First-principles data

1. NbSi2C3 (I-4m2, #119): DFT-LDA V/N 11.4 Å^3/atom
2. Al4GaAs4Sb (I-4m2, #119): GFN1-xTB (tight binding) softest optical mode frequency at q = 0 (negative if unstable) -29.75 cm-1
3. ZnCd3Mg2S6 (P-4m2, #115): DD-r2SCANH calculated direct band gap 3.621 eV
4. SiGeCl4 (Pmn21, #31), +2% biaxial strain in the (100) plane: rVV10 V/N 29.1 Å^3/atom
5. SrCu2O2 (I41/amd), +2% uniaxial strain along [001], other dimensions held: GGA-PBEsol softest optical mode frequency at q = 0 (negative if unstable) 53.69 cm-1, mean high-frequency relative permittivity 6.170, n_avg (long-wavelength limit, mean over directions) 2.484, optical anisotropy Δn (n_e − n_o) -0.105
6. MoVSi4 (C2/m, #12), on the lattice of TaMoSi4: rev-vdW-DF2 average DOS within approximately ±0.2 eV of the Fermi level 0.387 states/eV per atom
7. YTeF (P63mc, #186), on the lattice of YSeF: GGA-PBEsol (remark: without LO-TO splitting) highest Γ-point phonon frequency 313 cm-1
8. Al3Fe2Mn (P4/mmm, #123), at 8 GPa: HSE (remark: doubtful: the run may have ended in a false, metastable or unconverged electronic or spin state) magnetic moment per atom 0.59 μB/atom
9. ZnCuSr2 (R3m, #160), +1.2% uniaxial strain along [11-20]: HSEsol calculated band gap 0.00 eV
10. Sn3Ge8Pb (P3m1, #156), -1.5% biaxial strain in the (11-20) plane: GFN1-xTB (tight binding) strain energy E_s 3.156 meV/atom, ⟨σ_∥⟩ (tension positive) -0.969 GPa
11. Nb3K2CsO9 (P3m1, #156): r²SCAN V/N 13.7 Å^3/atom
12. MgCdSn2O6 (Pm): HSE mixing enthalpy with respect to P21/m CdSnO3 and P21/m MgSnO3 18.71 meV/atom
13. TiTaCN (Pmn21, #31): mBEEF (remark: doubtful: it includes the strain energy of another functional's geometry) E_f -1.02 eV per atom
14. AlGa3InN5 (R3m, #160), +1.6% biaxial strain in the (0001) plane, other dimensions held: PET-OMat-S (machine-learned potential) (remark: without LO-TO splitting) highest Γ-point phonon frequency 726 cm-1
15. CuScS2 (R-3m, #166): r²SCAN calculated band gap 1.44 eV [experiment: CuScS2 (P3m1): band gap 2.05 eV (powder, diffuse reflection spectroscopy)]
16. Rh4MnTa3 (I4/mmm, #139): HSE calculated band gap 0.00 eV
17. Nb3TaCN3 (P4mm, #99): GGA-PBEsol elastic stiffness constant C33 571.6 GPa, elastic stiffness constant C44 108.5 GPa, VRH Poisson's ratio 0.287, polycrystalline longitudinal sound velocity 7.399 km/s, transverse sound velocity v_t of the polycrystalline aggregate 4.045 km/s, elastic-constant Debye temperature T_D 610.7 K
18. Zn4SSe2Te (I-42m, #121): r²SCAN calculated band gap 1.88 eV
19. SrGeV2O8 (P-3, #147): r²SCAN calculated direct band gap 3.713 eV
20. AlGaAu2O4 (P-6m2, #187): GGA-PBEsol (remark: without LO-TO splitting) highest Γ-point phonon frequency 763 cm-1
21. MgGeSb2O8 (C2/m, #12): vdW-DF-cx calculated band gap 0.48 eV
22. MoCo (P4/mmm), -2% biaxial strain in the (001) plane: PET-OMat-S (machine-learned potential) V/N 12.6 Å^3/atom
23. Mg2CdZnTe4 (R3m): SevenNet-l3i5 (machine-learned potential) G_H 13.15 GPa, polycrystalline Young's modulus (Hill) 35.06 GPa, elastic stiffness constant C11 55.60 GPa, elastic stiffness constant C12 26.03 GPa, elastic stiffness constant C13 22.29 GPa, elastic stiffness constant C33 61.93 GPa
24. Zn4SiGe3N8 (P1, #1): PET-MAD-S 1.6 (machine-learned potential) transverse sound velocity v_t of the polycrystalline aggregate 4.305 km/s, elastic-constant Debye temperature T_D 639.0 K